Simulation summary

Formula & Symmetry & System & Method & Volume [Å3/atom] & lab value \\
\hline
Cd3ZnS2Te2 & Pm & - & PET-MAD-S 1.6 (machine-learned potential) & 28.4 & - \\
trigonal ordered SnS$_{1.5}$Se$_{0.5}$ & P3m1 & - & optB88-vdW & 24.6 & - \\
monoclinic As1 Ba2 Bi1 Cd2 F2 & P2$_1$/m & 2:2 superlattice & PBE & 25.8 & - \\
trigonal ordered MgCu$_2$Sn$_{0.5}$Si$_{0.5}$ & P$\bar{3}$m1 & 2:2 superlattice & PBE & 15.8 & - \\
AlInGa2SbAs3 & P3m1 & 3 + 3 superlattice & PBE & 26.8 & - \\
NaLiTaNbO6 & R3 & 1 + 1 superlattice & PBEsol & 11.3 & - \\
CrMo & Cmmm & 1 + 1 superlattice & r²SCAN & 13.6 & - \\
monoclinic Ge2 Pd1 Pt3 Si2 & Pm & 1:1 superlattice & r²SCAN & 15.7 & - \\
hexagonal Nb1 Se4 W1 & P$\bar{6}$m2 & - & GFN1-xTB (tight binding) & 18.3 & - \\
Fe2CoNi2 & Cm & - & MEAM (force field) & 11.4 & - \\
orthorhombic Nb1 P4 Re2 W1 & Pmm2 & 2:2 superlattice & PBEsol & 14.3 & - \\
trigonal ordered Cd$_{0.25}$Mg$_{0.25}$Zn$_{0.5}$Se$_{0.5}$S$_{0.5}$ & P3m1 & 4:4 superlattice & revPBE & 25.3 & - \\
orthorhombic Sc1 Si2 V1 & Pmn2$_1$ & - & PET-OMAD-S (machine-learned potential) & 15.0 & - \\
tetragonal Cs2 F6 Hg1 Pb1 & P4/mmm & 1:1 superlattice & SevenNet-l3i5 (machine-learned potential) & 22.0 & - \\
ferroelectric LiTaO$_3$ & R3c & - & PBEsol & 10.4 & volume = 10.57 Å³/atom (293 K, diffraction) \\
Pd2PbGe & Pmn21 & - & PET-OMat-S (machine-learned potential) & 19.3 & - \\
tetragonal Ag2 Bi1 Li4 Sb1 & P$\bar{4}$m2 & 1:1 superlattice & PET-OMat-S (machine-learned potential) & 19.2 & - \\
hexagonal close-packed Ni & - & - & PBE & 10.9 & Ni (Fm-3m): volume = 10.94 Å³/atom (293 K, diffraction) \\
cubic Fe1 W1 & Pm$\bar{3}$m & 1:1 superlattice & PBEsol & 13.2 & - \\
orthorhombic Ge6 Pb1 Si4 Sn1 & Pmm2 & 1:1 superlattice & PET-MAD-S 1.6 (machine-learned potential) & 23.9 & - \\
rhombohedral Ga1 In1 O3 & R3c & - & SevenNet-l3i5 (machine-learned potential) & 11.5 & Ga1 In1 O3 (P63/mmc): volume = 11.42 Å³/atom (diffraction) \\
tetragonal ordered MgSe$_{0.5}$S$_{0.5}$ & P4/nmm & 4:4 superlattice & PET-OMAD-S (machine-learned potential) & 18.8 & - \\
trigonal ordered HfSTe$_{0.5}$Se$_{0.5}$ & P3m1 & 1:1 superlattice & PBE+D3(BJ) & 23.9 & - \\
tetragonal BaO$_2$ & I4/mmm & - & PBEsol & 16.3 & volume = 16.33 Å³/atom (diffraction) \\